- InAlO3 [Cm]: PBE electron effective mass 0.26 m_e
- L11 CoPt, magnetic ordering: ferromagnetic: PBE density of states within about 0.4 eV of the Fermi level 1.094 states/eV per atom, spin polarisation near the Fermi level -61.91 %, largest spin moment on one atom 1.899 μB [measured: CoPt (CuAuI type, P4/mmm): ordered moment = 1.6 μB (for Co, atomically ordered)]
- cubic silver tantalate: PET-OMat-S (machine-learned potential) volume 12.8 Å³/atom [measured: AgTaO3 (R3c): volume = 12.10 Å³/atom (diffraction)]
- HfZr3C2N2 [Cm]: PET-OMAD-S (machine-learned potential) lowest optical phonon at the zone centre (negative if imaginary) 142.5 cm⁻¹
- Hf2ZrS6, sheet: PBE ionization potential 6.33 eV
- HfV3O8 [Pm]: HSE06 largest spin moment on one atom 1.066 μB
- ordered Ba0.5Sr0.5Al4 [Cmmm], -0.8% axial strain in the [100] direction: HSE06 theoretical band gap 0.00 eV
- Mg3CuO4 [C2/m]: PBE volume 9.7 Å³/atom
- RuFe [Cmmm]: vdW-DF2 (remark: doubtful: it includes the strain energy of another functional's geometry) formation energy 0.25 eV/atom
- CoAuNi2Si4 [Pm], -3% biaxial strain parallel to (001), zero out-of-plane strain: PBEsol (remark: doubtful) energy relative to the unstrained cell 32.88 meV/atom
- LiBr (lithium bromide) [F-43m]: PBE0@PBE theoretical band gap 6.91 eV [measured: LiBr (Fm-3m): band gap = 7.9 eV]
- ScAlO3 (scandium orthoaluminate) [R3c], +1.6% biaxial strain parallel to (0001): PBEsol energy relative to the unstrained cell 7.144 meV/atom, mean in-plane stress, positive in tension 7.364 GPa
- MnFe3 [Cmmm]: PBEsol volume 10.8 Å³/atom
- MnSnCl6 [R3], +2% biaxial strain parallel to (0001): LDA largest spin moment on one atom 4.719 μB
- MgScGaSnN4 [Pm]: r2SCAN formation energy -0.82 eV/atom
- Co3NiSi8 [R-3m]: LDA density of states within about 0.4 eV of the Fermi level 0.282 states/eV per atom
- Ti6CN5 [P2/m], +3% axial strain in the [010] direction: r2SCAN volume 9.8 Å³/atom
- NaSnP [P63mc]: PET-MAD-S 1.6 (machine-learned potential) volume 25.2 Å³/atom
- Sc2GaN3 [C2/m], -3% axial strain in the [100] direction: PBE volume 10.8 Å³/atom
- CuGa5Se8 [P-42m], -3.6% axial strain in the [110] direction: PBEsol lattice constant a 5.344 Å, lattice constant c 11.26 Å, density 5.394 g/cm³, mean distance to the nearest neighbour 2.407 Å, shortest distance from Se to its first shell of neighbours 2.383 Å, longest distance from Se to its first shell of neighbours 2.484 Å
- YCrO3 [Pnma], +1% biaxial strain in the (100) plane: PBE (remark: not the ground state) volume 11.3 Å³/atom
- Mg14CdSb [P-6m2]: r2SCAN+rVV10 density of states within about 0.4 eV of the Fermi level 0.364 states/eV per atom
- Ag3Cu3Sn2 [Pm]: PBE shortest distance from Cu to its first shell of neighbours 2.618 Å, longest distance from Cu to its first shell of neighbours 3.290 Å
- CoFe [Cmme]: PBE formation energy 0.01 eV/atom
- NbNi9Al2 [P4/mmm], +0.75% axial strain in the [100] direction: PW91 (remark: doubtful) density of states within about 0.4 eV of the Fermi level 0.495 states/eV per atom
- Sc2AuGaGe2 [Pmm2]: PBE (remark: doubtful: it includes the strain energy of another functional's geometry) formation energy -0.53 eV/atom
- ZnPtO3 [Cmcm]: PBE formation energy -0.76 eV/atom
- SrSeS [Cc]: PBE theoretical band gap 0.90 eV
- HfSnO4 [Pmma], -1.5% biaxial strain in the (100) plane: r2SCAN lattice constant a 4.040 Å, lattice constant b 6.360 Å, lattice constant c 9.306 Å, density 5.017 g/cm³, mean distance to the nearest neighbour 1.957 Å, shortest distance from Sn to its first shell of neighbours 1.907 Å
- C54 TiGe2 [Fddd], +1.5% shear strain between [001] and [010]: PBEsol theoretical band gap 0.00 eV [measured: unstrained TiGe2 (Fddd): band gap = 0 eV (metallic, no gap)]
- GePb3 [P-4m2]: PET-OMAD-S (machine-learned potential) volume 36.4 Å³/atom
- H2MnO2, sheet, +1% biaxial strain in its plane: PW91 electron affinity 1.22 eV